Benchmark for Li2CN2 (I4/mmm)

Volume. Calculations give 11.66 Å³/atom with HSE, 11.94 Å³/atom with WC, 11.62 Å³/atom with MACE-MPA-0 (machine-learned potential), 11.63 Å³/atom with GGA-PBEsol, 11.97 Å³/atom with GGA-PBE, 11.23 Å³/atom with HSE06+D3, 11.67 Å³/atom with PET-MAD-S 1.6 (machine-learned potential), 11.03 Å³/atom with DFT-LDA, 11.88 Å³/atom with AM05, 11.51 Å³/atom with r2SCAN+D4, 11.64 Å³/atom with r²SCAN, 11.91 Å³/atom with PW91, 11.71 Å³/atom with optB86b-vdW and 11.64 Å³/atom with PET-OMAD-S (machine-learned potential). Measurements give 11.78 Å³/atom (diffraction).

Highest zone-center phonon (calculated without LO-TO splitting). Calculations give 2042 cm⁻¹ with PET-OMat-S (machine-learned potential), 2062 cm⁻¹ with GGA-PBEsol, 2063 cm⁻¹ with r2SCAN+D4, 2060 cm⁻¹ with r2SCAN+rVV10, 2058 cm⁻¹ with r²SCAN, 2096 cm⁻¹ with DFT-LDA and 2040 cm⁻¹ with WC. Experiment gives 2035 cm⁻¹ (powder, diffuse-reflectance FTIR).

Density. Calculations give 1.59 g/cm³ with HSE06+D3, 1.54 g/cm³ with r²SCAN, 1.539 g/cm³ with GGA-PBEsol, 1.56 g/cm³ with r2SCAN+rVV10, 1.499 g/cm³ with GGA-PBE, 1.55 g/cm³ with r2SCAN+D4, 1.54 g/cm³ with HSE and 1.53 g/cm³ with rev-vdW-DF2. Experiment gives 1.51 g/cm³ (tetragonal).

Lattice constant a. Calculations give 3.7 Å with GGA-PBE, 3.643 Å with r²SCAN and 3.658 Å with GGA-PBEsol. Measurements give 3.687 Å (X-ray diffraction) and 3.69 Å (tetragonal).

Lattice constant c. Calculations give 8.696 Å with GGA-PBEsol, 8.715 Å with r²SCAN and 8.724 Å with GGA-PBE. Measurements give 8.67 Å (tetragonal) and 8.668 Å (diffraction).